Computed values

DFT (r2SCAN) run on Th6GdCe2 (#107) finished: net spin moment = 0.9 μB per atom
DFT (r2SCAN) run on CrB-type PtZr, (001) slab finished: electron work function = 4.0 eV
DFT (r2SCAN) run on sodium yttrium tetrafluoride (#141) finished: V/N = 13 Å3/atom
r2SCAN+rVV10 run on Mo2CuCl7 (#11) finished: net spin moment = 0.0 μB per atom
DFT-PBE run on AlNiLiSi (#216) finished: mass density = 4.15 g/cm³, ΔE vs. competing phases = 62 meV per atom, E_coh = 3.97 eV atom⁻¹, D(EF) = 0.22 per eV per atom
DFT (r2SCAN) run on Au7Pt3Na10 (#166) finished: net spin moment = 0.0 μB per atom
r2SCAN+rVV10 run on BeGeF4 (#2) finished: net spin moment = 0.0 μB per atom
DFT (r2SCAN) run on Ni2YGe (#194) finished: rigidity modulus = 51 GPa, Young's modulus E = 132 GPa
DFT (r2SCAN) run on Na2BaMgP2O8 (#147) finished: V/N = 12 Å3/atom; vs lab value: volume = 12.17 Å³/atom (diffraction)
DFT (r2SCAN) run on Zn2Pd2Y3Si4 (#12) finished: bulk modulus B0 = 112 GPa
DFT (r2SCAN) run on KOs(PO4)2 (C2/m) finished: mass density = 4.13 g/cm³, ΔE vs. competing phases = 5 meV per atom, E_coh = 5.21 eV atom⁻¹
DFT (r2SCAN) run on dilithium nickel tetrafluoride (#1) finished: mass density = 3.51 g/cm³, ΔE vs. competing phases = 29 meV per atom, E_coh = 4.37 eV atom⁻¹; vs lab value: Li2NiF4 (inverse spinel, Fd-3m): density = 3.44 g/cm³
hybrid DFT (HSE06) run on β-strontium carbodiimide finished: theoretical Eg^dir = 5.36 eV
DFT-PBE run on CsTl4FeO4 (I-4) finished: V/N = 30 Å3/atom
PBE+D3 run on AgSe2O5 (#15) finished: mass density = 4.12 g/cm³
DFT (r2SCAN) run on Nb2Ta2U (#166) finished: maximum on-site magnetic moment = 1.31 μB, magnetization = 0.21 T, unsigned degree of spin polarisation at EF = 20 %, energy of the lowest non-ferromagnetic order relative to the ferromagnetic state = 16 meV per magnetic atom
DFT (r2SCAN) run on full-Heusler Co2ScSi finished: mass density = 6.34 g/cm³, E_coh = 5.07 eV atom⁻¹, D(EF) = 0.225 per eV per atom
DFT (r2SCAN) run on RhNiFe8 (#1) finished: V/N = 12 Å3/atom
DFT (r2SCAN) run on NbPSe (#71) finished: V/N = 18 Å3/atom; vs lab value: volume = 17.15 Å³/atom (diffraction)
hybrid DFT (HSE06) run on Mn3Rb2Te4 (#21) finished: theoretical VBM–CBM gap = 2.2 eV
DFT (LDA) run on Zr2Mg3N3 (#139) finished: net spin moment = 0.0 μB per atom
r2SCAN+rVV10 run on Al2FeMn5 (#115) finished: net spin moment = 0.4 μB per atom
DFT (r2SCAN) run on TiNi2Si2 (I4/mmm) finished: mass density = 5.78 g/cm³, E_coh = 5.31 eV atom⁻¹, D(EF) = 0.71 per eV per atom
hybrid DFT (HSE06) run on AgCuSe (P212121) finished: theoretical VBM–CBM gap = 0.7 eV